Calculated properties

At the r²SCAN+rVV10 level, ordered HfSe1.5S1.5 (Pm) shows a lattice thermal conductivity along a at 300 K by the Boltzmann equation in r2SCAN of 7.06 W/(m K), a lattice thermal conductivity along b at 300 K by the Boltzmann equation in r2SCAN of 16.47 W/(m K), a lattice thermal conductivity along c at 300 K by the Boltzmann equation in r2SCAN of 1.23 W/(m K), a free path beyond which half of the heat is carried at 300 K by the Boltzmann equation in r2SCAN of 72.0 nm, a mean lattice thermal conductivity with one isotope of each element at 300 K by the Boltzmann equation in r2SCAN of 8.35 W/(m K) and a share of the heat-carrying phonons' scattering that is by four-phonon collisions at 300 K by the Boltzmann equation in r2SCAN of 6.0 %.
At the r²SCAN level, Al4Be3LiB4 (P-43m) shows a density of 2.44 g/cm³, an energy above competing phases of 58 meV/atom, a cohesive energy of 4.40 eV/atom and a states at Fermi level of 0.14 per eV per atom.
At the PBEsol level, Al2PmGe2 (P-3m1) shows a density of 5.42 g/cm³, an energy above competing phases of -7 meV/atom and a states at Fermi level of 0.32 per eV per atom.
At the r²SCAN level, the (0001) surface of KInW2O8 (P-3m1) shows an ionization potential of 7.09 eV.
According to r²SCAN+U, VTiO4 (Cm) has a density of 3.99 g/cm³.
According to revTPSS, Ti4La3Si2N11 (P4bm) has an energy of formation of -1.41 eV per atom.
According to r²SCAN+rVV10, chalcopyrite SnZnSb2 has a net moment of 0.00 μB per atom.
According to PBEsol, Cu2MgSi2 (I4/mmm) has a net moment of 0.00 μB per atom.
At the r²SCAN level, Ga3Mo2Ta7 (P4_2/mmc) shows a bulk modulus of 199 GPa.
At the DD-r²SCANH with spin-orbit coupling level, Bi2S3 (R-3m) shows a calculated band gap of 0.75 eV. As measured, Bi2S3 (orthorhombic, Pnma) has a band gap of 1.25 eV.
According to Boltzmann equation in r²SCAN, with Gd's mass set to 45, Gd2Ge2O7 (Fd-3m) (temperature: 300, mass of: Gd, mass: 45.0) (remark: without scattering by spins) has a mean lattice thermal conductivity at 300 K by the Boltzmann equation in r2SCAN, with one element's mass changed of 7.63 W/(m K), a lattice thermal conductivity in its best direction at 300 K by the Boltzmann equation in r2SCAN, with one element's mass changed of 7.63 W/(m K), a lattice thermal conductivity in its worst direction at 300 K by the Boltzmann equation in r2SCAN, with one element's mass changed of 7.63 W/(m K), a ratio of the best direction's lattice thermal conductivity to the worst's at 300 K by the Boltzmann equation in r2SCAN, with one element's mass changed of 1.00, a mean lattice thermal conductivity with one isotope of each element at 300 K by the Boltzmann equation in r2SCAN, with one element's mass changed of 7.68 W/(m K) and a lattice thermal conductivity along a at 300 K by the Boltzmann equation in r2SCAN, with one element's mass changed of 7.63 W/(m K).
According to r²SCAN, LaSbSiO6 (P-6c2) (temperature: 300) has a lattice thermal conductivity in its best direction at 300 K by the Boltzmann equation in r2SCAN of 12.85 W/(m K), a mean lattice thermal conductivity with one isotope of each element at 300 K by the Boltzmann equation in r2SCAN of 12.67 W/(m K), a share of the heat-carrying phonons' scattering that is by four-phonon collisions at 300 K by the Boltzmann equation in r2SCAN of 2.9 %, a free path beyond which half of the heat is carried at 300 K by the Boltzmann equation in r2SCAN of 50.1 nm, a lattice thermal conductivity along a at 300 K by the Boltzmann equation in r2SCAN of 12.85 W/(m K) and a lattice thermal conductivity along b at 300 K by the Boltzmann equation in r2SCAN of 12.85 W/(m K).
At the HSEsol level, pyrochlore Ti2Y2O7 (Fd-3m) shows a volume of 11.3 Å³ per atom. When it is measured, the volume is 11.70 Å³/atom (293 K, diffraction).
According to r²SCAN with the gap of HSE06, with independent particles, Ti4Hg3CaO12 (Im-3) has a film's extinction coefficient k at 532 nm of 0.00 and a film's refractive index n at 532 nm of 2.70.
At the r²SCAN level, ordered Cd0.5Zn0.5Se (P3m1) shows a bulk modulus of 56 GPa.
According to r²SCAN, a (331)-oriented SnAg2Mg surface (Fm-3m) has a surface energy of 0.52 J/m².